Calculated properties

Q: What does r2SCAN+rVV10 give for Sn$_{4}$Zn$_{4}$Te$_{3}$Se$_{5}$ (space group Cmm2) (Cmm2-type order, 58% pairs of dissimilar atoms)?
A: The heat of formation is -0.40 eV/atom.

Q: What does hybrid DFT (HSE06) give for lutetium orthotantalate (LuTaO$_{4}$) (space group I4$_{1}$/a)?
A: The average volume per atom is 12.0 Å³/atom.
Measurements on LuTaO4 (P2/c) find a volume of 11.92 Å³/atom (diffraction).

Task: estimate the DFT-PBEsol result for Pb$_{4}$HgSe$_{5}$ (space group R$\bar{3}$m).
Answer: heat of formation -0.44 eV/atom

Q: What does rev-vdW-DF2 give for Sn$_{3}$S$_{2}$SeTe$_{3}$ (space group R3)?
A: The theoretical band gap is 0.00 eV.

Task: estimate the MACE-MPA-0 (machine-learned potential) result for LaCu$_{2}$O$_{4}$ (space group I4$_{1}$/a).
Answer: lowest optical phonon frequency at Γ (imaginary shown as negative) 125.8 cm-1

Task: estimate the hybrid DFT (HSE06) result for AgCu2 (space group Cmcm) (+3% shear strain between [100] and [010]).
Answer: theoretical band gap 0.00 eV

Q: What does TASK give for HfTiNbSn (space group P4mm) (ε$_{biax}$ = -0.8% in the (001) plane)?
A: The DOS within ~0.2 eV of E$_{F}$ is 0.573 states/eV per atom and the mean magnitude of the group velocity on the Fermi surface is 4.392 10⁵ m/s.

Task: estimate the SevenNet-0 (machine-learned potential) result for La$_{2}$Sc$_{3}$LuO$_{9}$ (space group P3m1) (remark: without LO-TO splitting).
Answer: highest-frequency Γ mode without LO–TO splitting 677 cm-1

Task: estimate the DFT-PBEsol result for TiV2CrC4 (space group R3m).
Answer: crystallographic density D$_{x}$ 5.861 g/cc, mean nearest-neighbor separation 2.054 Å, unit-cell parameter a 2.923 Å, length of lattice vector c 28.70 Å and average nearest-neighbor distance at the 6-coordinate Ti site 2.114 Å

Task: estimate the DFT-PBEsol result for Ba2MnP2O8 (space group C2/m) (+1.6% biaxial strain in the (001) plane).
Answer: average volume per atom 16.5 Å³/atom
As measured, unstrained Ba2MnP2O8 (P21/c) has a volume of 14.89 Å³/atom (diffraction).

Task: estimate the hybrid DFT (HSE06) result for carbon diselenide (CSe$_{2}$) (space group Cmce).
Answer: theoretical band gap 2.57 eV

Q: What does DFT-PBEsol give for Ba2MgN6Ge6O6 (space group R-3)?
A: The theoretical minimum direct band gap is 2.431 eV.

Task: estimate the DFT-PBEsol result for VMoCr2C2 (space group Pm).
Answer: Debye temperature from elastic constants 704.8 K

Task: estimate the DFT-PBEsol result for Sn3Si2 (space group R-3m) (-2% biaxial strain in the (0001) plane).
Answer: average volume per atom 27.6 Å³/atom

Q: What does WC give for Ca$_{2}$NiAu$_{3}$Ga$_{4}$ (space group P$\bar{4}$m2) (ε$_{biax}$ = +2.4% in the (100) plane)?
A: The DOS within ~0.2 eV of E$_{F}$ is 0.474 states/eV per atom.

Task: estimate the DFT-PBEsol result for In4AlN5 (space group Cm) (-1% biaxial strain in the (001) plane).
Answer: average volume per atom 14.2 Å³/atom

Q: What does DFT (LDA) give for SrLaF5 (space group P4/mmm)?
A: The electron band mass is 0.72 mₑ.

Q: What does PET-OMat-S (machine-learned potential) give for Pb4GeS4Se (space group R3m)?
A: The heat of formation is -0.47 eV/atom.

Task: estimate the DFT (LDA) result for ScInTe$_{2}$ (space group P$\bar{3}$m1).
Answer: heat of formation -0.81 eV/atom

Q: What does HSE06+D3(BJ) give for W$_{3}$TaS$_{8}$ (space group P$\bar{6}$m2)?
A: The DOS within ~0.4 eV of E$_{F}$ is 0.146 states/eV per atom.

Q: What does DFT-PBEsol give for TaSiGe (space group P3$_{1}$12) (-2.4% [0001] uniaxial strain)?
A: The average volume per atom is 14.8 Å³/atom.

Task: estimate the r2SCAN+D3(BJ) result for C6H2I2N2O (space group P212121).
Answer: harmonic average of the effective mass of holes over crystal directions 1.988 mₑ

Q: What does hybrid DFT (HSE06) give for Lu$_{2}$SSe$_{2}$ (space group Imm2)?
A: The total energy with respect to the Immm-ordered phase is -9.935 meV/atom.

Task: estimate the vdW-DF-cx result for post-perovskite CaRhO$_{3}$.
Answer: magnetization M 0.18 μ_B/atom

Task: estimate the DFT (r2SCAN) result for Ti$_{2}$SiMoC$_{4}$ (space group C2/m).
Answer: average volume per atom 9.8 Å³/atom

Q: What does PET-OMAD-S (machine-learned potential) give for cadmium germanium diarsenide (CdGeAs$_{2}$) (space group Amm2) (remark: without LO-TO splitting)?
A: The highest-frequency Γ mode without LO–TO splitting is 265 cm-1.
In the lab, CdGeAs2 (I-42d) shows a highest zone-centre phonon of 274 cm⁻¹ (at room temperature, by Raman scattering, on a slice of an ingot).

Q: What does PET-MAD-S 1.6 (machine-learned potential) give for LiScPdGe (space group P$\bar{4}$3m) (ε$_{biax}$ = -0.5% in the (111) plane)?
A: The strain-induced change in total energy is 0.475 meV/atom and the average in-plane normal stress (+ tensile, − compressive) is -0.922 GPa.

Task: estimate the evGW0@r2SCAN result for In$_{3}$Al$_{2}$P$_{3}$Sb$_{2}$ (space group Imm2) (-1% [100] uniaxial strain).
Answer: theoretical minimum direct band gap 1.230 eV

Q: What does PBEsol+DMFT give for Ba$_{3}$MnBi$_{2}$O$_{9}$ (space group P$\bar{3}$m1)?
A: The highest long-lived on-site d-electron moment in the paramagnetic (PM) phase is 3.272 μB and the largest instantaneous d-shell moment m$_{inst}$ is 3.462 μB.

Task: estimate the WC result for TaHf$_{2}$P$_{3}$ (space group Immm) (external pressure of 3 GPa).
Answer: DOS within ~0.2 eV of E$_{F}$ 0.504 states/eV per atom

Q: What does DFT (r2SCAN) give for HfZr$_{3}$Mo$_{2}$Si$_{4}$ (space group Amm2) (ε$_{biax}$ = +2% in the (001) plane)?
A: The average volume per atom is 17.5 Å³/atom.

Q: What does DFT-PBEsol give for monoclinic BaBiO3 (space group C2/m) (+3% uniaxial strain along [001])?
A: The average volume per atom is 16.6 Å³/atom.
Experimentally, unstrained BaBiO3 (C2/m) has a volume of 16.35 Å³/atom (diffraction).